DFT results

1. orthorhombic CaLiSb in Pnma: HSE calculated minimum direct band gap 1.23 eV
2. tetragonal Cl4MgRb2 in I4/mmm: HSE calculated minimum direct band gap 6.59 eV
3. monoclinic AuCsSe4 in C2/m: HSE calculated minimum direct band gap 1.54 eV
4. tetragonal Br5HgTl3 in P4/mmm: HSE calculated minimum direct band gap 2.66 eV
5. half-Heusler CoSnTa: r²SCAN calculated minimum direct band gap 1.75 eV
6. tetragonal H2Mg in I41/amd: HSE calculated minimum direct band gap 5.80 eV
7. orthorhombic AuKSe in Pmma: HSE calculated minimum direct band gap 2.54 eV
8. K2PdC2 in P-3m1: HSE calculated minimum direct band gap 2.29 eV [experimental value: smallest direct gap 2.55 eV (powder, diffuse reflectance)]
9. monoclinic CNa2S3 in C2/c: r2SCAN+rVV10 calculated minimum direct band gap 1.77 eV
10. monoclinic MgO4W in C2/m: HSE calculated minimum direct band gap 4.54 eV [experimental value: MgO4W (wolframite, monoclinic, P2/c): band gap 4.06 eV]
11. tetragonal AlN4SbZn2 in I-4: HSE calculated minimum direct band gap 2.39 eV
12. triclinic Ca2S6SnSr3 in P1: HSE calculated minimum direct band gap 2.49 eV
13. monoclinic K3O12Sc2V3 in C2/c: HSE calculated minimum direct band gap 5.03 eV
14. orthorhombic Ca2Sn: HSE calculated minimum direct band gap 0.39 eV [experimental value: band gap 0.9 eV (PbCl2 type)]
15. Mg2ZnWN4 in Pmn21: r²SCAN calculated minimum direct band gap 3.63 eV
16. orthorhombic ordered Na0.5Li0.5Br in Pmn21: HSE calculated minimum direct band gap 5.25 eV